Calculated properties

crystal  symmetry  functional  MLIP atomic volume at 300 K with phonon contributions [Å³ per atom]  experimental value
hexagonal Ti₅Si₃C  P6₃/mcm  a learned potential, at 300 K with vibrations, on a structure that the potential relaxed and DFT didn't  13.83  -
tetragonal HoTlIn₆  P4/mmm  a learned potential, at 300 K with vibrations, on a structure that the potential relaxed and DFT didn't  25.46  -
hexagonal Sc₃Zr₃OsSn₂  P-62m  a learned potential, at 300 K with vibrations, on a structure that the potential relaxed and DFT didn't  22.05  -
trigonal Ni₂In₃  P-3m1  a learned potential, at 300 K with vibrations, on a structure that the potential relaxed and DFT didn't  17.62  volume 17.65 Å³/atom (diffraction)
LuYCo4  F-43m  a learned potential, at 300 K with vibrations, on a structure that the potential relaxed and DFT didn't  15.29  -
hexagonal YCd₂  P6/mmm  a learned potential, at 300 K with vibrations, on a structure that the potential relaxed and DFT didn't  24.11  YCd2 (P-3m1): volume 24.09 Å³/atom (diffraction)
orthorhombic Y₃Ru  Pnma  a learned potential, at 300 K with vibrations, on a structure that the potential relaxed and DFT didn't  26.57  -
cubic Co₃Ge₇  Im-3m  a learned potential, at 300 K with vibrations, on a structure that the potential relaxed and DFT didn't  14.63  -
cubic Ba₂La₂Sb₃  I2₁3  a learned potential, at 300 K with vibrations, on a structure that the potential relaxed and DFT didn't  35.47  -
orthorhombic Au₂Al  Pnma  a learned potential, at 300 K with vibrations, on a structure that the potential relaxed and DFT didn't  16.15  -
tetragonal Mg₂TiIr₅B₂  P4/mbm  a learned potential, at 300 K with vibrations, on a structure that the potential relaxed and DFT didn't  13.14  -
hexagonal Zr₃W₂Al₃B  P6₃/mcm  a learned potential, at 300 K with vibrations, on a structure that the potential relaxed and DFT didn't  16.58  -